Simulation summary

hexagonal Cs12C2Te5 [P-62m, no. 189] | r2SCAN meta-GGA | V/N 49.0 Å^3/atom
monoclinic Sr3La2As4 [C2/m, no. 12] | r2SCAN meta-GGA | V/N 32.2 Å^3/atom
triclinic Cu2MoTe5 [P1, no. 1] | r2SCAN+rVV10 | V/N 26.5 Å^3/atom
trigonal Au4MoTe2S2 [P-3, no. 147], no spin | r2SCAN+rVV10 | V/N 23.8 Å^3/atom
monoclinic ScSe2 [C2/m, no. 12] | r2SCAN meta-GGA | V/N 24.5 Å^3/atom
Ni9N [R3] | r2SCAN meta-GGA | V/N 10.2 Å^3/atom
rhombohedral ordered FeGe0.75Si0.25 [R3, no. 146] | r2SCAN meta-GGA | V/N 12.3 Å^3/atom
Ni3AlH [Pm-3m] | r2SCAN meta-GGA | V/N 9.2 Å^3/atom
monoclinic aluminum phosphate (AlPO4) [P21/c, no. 14] | r2SCAN meta-GGA | V/N 10.4 Å^3/atom [measured: AlPO4 (P3121): volume 12.86 Å³/atom (diffraction)]
orthorhombic BPF6 [Pmmn, no. 59] | r2SCAN+rVV10 | V/N 13.8 Å^3/atom
monoclinic Bi2CoTe5 [C2/m, no. 12] | r2SCAN+rVV10 | V/N 30.1 Å^3/atom
monoclinic InTiO3 [C2/m, no. 12] | r2SCAN+U | V/N 13.3 Å^3/atom
monoclinic silicon pyrophosphate (SiP2O7) [C2/c, no. 15] | r2SCAN meta-GGA | V/N 9.7 Å^3/atom [measured: SiP2O7 (P21/c): volume 11.01 Å³/atom (diffraction)]
orthorhombic TiCrB4 [Immm, no. 71] | r2SCAN meta-GGA | V/N 8.2 Å^3/atom
monoclinic Y2CoVN4 [P21/c, no. 14] | r2SCAN meta-GGA | V/N 12.1 Å^3/atom
orthorhombic Ti5W3In2 [Pmmm, no. 47] | r2SCAN meta-GGA | V/N 17.2 Å^3/atom
Cu2Ga2TaSe5 [P-3m1] | r2SCAN+rVV10 | V/N 20.9 Å^3/atom
monoclinic YAu3O3 [C2, no. 5] | r2SCAN meta-GGA | V/N 14.9 Å^3/atom
monoclinic MgMn2Rh2P4 [P21/c, no. 14] | r2SCAN meta-GGA | V/N 13.9 Å^3/atom
tetragonal FeGa2Sn [P4/mmm, no. 123] | r2SCAN meta-GGA | V/N 18.6 Å^3/atom
orthorhombic Ag2InGe [Cmcm, no. 63], no spin | r2SCAN meta-GGA | V/N 20.2 Å^3/atom
B1 beryllium oxide | r2SCAN meta-GGA | V/N 5.9 Å^3/atom [measured: BeO (P63mc): volume 6.90 Å³/atom (diffraction)]
rhombohedral MgGeBi2 [R3m, no. 160] | r2SCAN+rVV10 | V/N 30.5 Å^3/atom
HfSnGeO6 [P42nm], no spin | r2SCAN+U+rVV10 | V/N 11.2 Å^3/atom
Gd2Si2O7 [Pnma] | r2SCAN meta-GGA | V/N 13.2 Å^3/atom [measured: Gd2Si2O7 (P-1): volume 12.29 Å³/atom (diffraction)]
hexagonal Zr6MnSb2 [P-62m, no. 189] | r2SCAN meta-GGA | V/N 21.8 Å^3/atom
rhombohedral Ti4CO2 [R-3m, no. 166] | r2SCAN+rVV10 | V/N 10.9 Å^3/atom
Sn4PoSe3 [Pm-3m] | r2SCAN+rVV10 | V/N 28.8 Å^3/atom
monoclinic PbSn6GeS8 [Pm, no. 6] | r2SCAN+rVV10 | V/N 24.4 Å^3/atom
orthorhombic CuGaVO5 [Pnma, no. 62] | r2SCAN+U | V/N 11.9 Å^3/atom
triclinic MnV3O6 [P1, no. 1] | r2SCAN+U | V/N 10.3 Å^3/atom
hexagonal FeCr3N8 [P-6m2, no. 187] | r2SCAN meta-GGA | V/N 8.0 Å^3/atom